DFT results

Crystal; Symmetry; System; Functional; Remark; Result; experimental value
Cd2Zn4S2TeSe3; Cm; +2% uniaxial strain along [001]; PET-OMAD-S+D3(BJ) (machine-learned potential); -; "strain-induced change in total energy 1.784 meV atom⁻¹; axial stress under uniaxial loading (tensile positive) 1.260 GPa"; -
In₂Pd; I4/mcm; -; r2SCAN meta-GGA; -; volume per atom 20.5 Å³ per atom; -
Ag2CuIn2; C2/m; +1.5% biaxial strain in the (010) plane; DFT-LDA; -; volume per atom 17.8 Å³ per atom; -
F₆NiScTl; P312; -; SCAN+rVV10; -; volume per atom 16.5 Å³ per atom; -
RhPd3; Pmmn; -; HSE12s; -; "density of states N(E) averaged over approximately EF ± 0.2 eV 0.457 states/eV per atom; spin polarisation near the Fermi level -67.69 %; max. atomic spin moment ms 1.821 μ_B"; -
PtTe2; Pnma; -; rev-vdW-DF2; -; formation enthalpy -0.32 eV/atom; PtTe2 (P-3m1): formation enthalpy -81 kJ/mol (powder, 298.15 K, calorimetry)
Co₃Zn₄; R-3m; on the lattice of Ir3Zn4; WC; doubtful: a control may not isolate what it is meant to, or may not be quite as described; magnetic moment 0.41 Bohr magnetons per atom; -
TiMoCu4Ag2; P-4m2; -; r2SCAN meta-GGA; -; volume per atom 14.7 Å³ per atom; -